Calculated properties

Task: estimate the PBEsol result for cubic VCo in Pm-3m, no. 221 (+3% [111] uniaxial strain).
Answer: magnetic moment 0.9 μB per atom

Q: What does PBEsol give for monoclinic Ti4CoO8 in C2/m, no. 12?
A: The magnetic moment is 0.1 μB per atom.

Q: What does PBEsol give for tetragonal MnPt3 in P4/mmm, no. 123 ((001)-plane biaxial strain: +2.4%, cell clamped out of plane)?
A: The magnetic moment is 0.0 μB per atom.
When unstrained MnPt3 (Pm-3m) is measured, the saturation moment per atom is 1.01 μB.

Q: What does HSE06 give for hexagonal BaFe2Si in P6_3/mmc, no. 194 (remark: doubtful: the cell isn't fully relaxed)?
A: The magnetic moment is 1.4 μB per atom.

Q: What does r2SCAN give for trigonal BaFeS2O8 in P-3m1, no. 164?
A: The magnetic moment is 0.3 μB per atom.

Task: estimate the SCAN result for B2 CoFe in Pm-3m.
Answer: magnetic moment 2.4 μB per atom
In experiments on CoFe (Pm-3m), the saturation moment per atom is 2.4 μB (nearly complete atomic order).

Task: estimate the LDA (VWN) result for FeCoPt in Pnma.
Answer: magnetic moment 1.5 μB per atom

Task: estimate the mBEEF result for orthorhombic Ti6Nb3FeCo2 in Cmmm, no. 65.
Answer: magnetic moment 0.1 μB per atom